DFT results

Crystal; Space group; System; Functional; Remark; Result; experiment
Zr₃SrO₆; R32, No. 155; -; PBEsol; -; formation energy from the elements -3.0 eV atom⁻¹; -
beta-quartz SiO₂; -; biaxial ε_∥ = -0.8%, (0001) plane; Vashishta (force field); -; "strain energy per atom 0.443 meV atom⁻¹; average in-plane stress (tensile positive) -0.674 GPa"; -
ZnCd₅SSe₅; Cm, No. 8; uniaxial strain ∥ [010]: -1.2%; PBE; -; electron effective mass 0.07 m_e; -
Mn₅CdSe₆; C2/m, No. 12; -; MACE-MPA-0 (machine-learned potential); not the ground state; compression modulus 59 GPa; -
Zn₂HgCdS₄; P3m1, No. 156; biaxial ε_∥ = +2%, (101̄0) plane; SevenNet-l3i5+D3(BJ) (machine-learned potential); -; atomic volume 23 Å^3/atom; -
NiFe; Pm3̄m, No. 221; -; PBE; -; "cell parameter a 2.851 Å; mass density 8.206 g/cm3; average distance from each atom to its closest neighbor 2.469 Å"; NiFe (tetrataenite, P4/mmm): density = 8.275 g/cm³ (calculated from cell)
GeSi₁₃; R3, No. 146; -; GFN1-xTB (tight binding); -; "v_t (polycrystal) 4.421 km/s; Debye temperature from elastic constants 521.2 K"; -
BaSrHf2O6; P4/mmm; -; PBE; -; atomic volume 15 Å^3/atom; -
hcp Al; P63/mmc; -; PBE+SOC; -; "electronic density of states near the Fermi level (within about 0.2 eV) 0.408 states/eV per atom; average Fermi velocity 15.06 10⁵ m/s"; -
2H-AlCuO₂; -; uniaxial strain ∥ [0001]: -1.5%; PBEsol; -; atomic volume 10 Å^3/atom; unstrained AlCuO2 (P63/mmc): volume = 9.99 Å³/atom (diffraction)
Ni; Fm-3m; -; LDA; -; magnetic moment per atom 0.6 μB/atom; saturation moment per atom = 0.616 μB (extrapolated to 0 K)
Al5InSb6; P31m; -; RPBE; -; formation energy from the elements -0.2 eV atom⁻¹; -
CuPt-ordered Ga₂PAs; -; uniaxial [112̄0] strain of +2%, laterally clamped; PET-OMAD-S (machine-learned potential); -; "strain energy per atom 3.324 meV atom⁻¹; uniaxial stress (tension positive) 2.485 GPa"; -
BiInAgNi₃; P3m1, No. 156; -; PBEsol; -; formation energy from the elements 0.1 eV atom⁻¹; -
TiO₂; I4₁/amd, No. 141; in the HfO₂ lattice; PBE; -; "min. optical phonon freq. at Γ (imag. as negative) -296.2 cm^-1; orientationally averaged electronic relative permittivity ε_r,∞ 7.204; long-wavelength refractive index n_∞ averaged over polarisation directions 2.684"; "unstrained TiO2 (phase not stated): refractive index = 2.9 (at 488 nm, 298 K); unstrained TiO2 (rutile, P42/mnm): electronic permittivity = 7.37 (weighted mean over directions)"
hcp La; P6₃/mmc, No. 194; biaxial ε_∥ = +2%, (0001) plane; LDA; -; "average Fermi velocity 3.728 10⁵ m/s; average in-plane stress (tensile positive) 0.707 GPa"; -